DFT results

[HSE06] Tl4PbTe3 (space group I4/mcm, no. 140): computed smallest direct gap = 0.37 eV [experiment: band gap 0.19 eV (tetragonal, single crystal, ellipsometry / UV-vis diffuse reflectance)]
[HSE06] CsHfIO6 (space group P312, no. 149): computed smallest direct gap = 4.00 eV
[HSE06] Hg3SO4 (space group P2/c, no. 13): computed smallest direct gap = 2.47 eV
[HSE06] Pb3I2Br4 (space group P-3m1, no. 164): computed smallest direct gap = 3.12 eV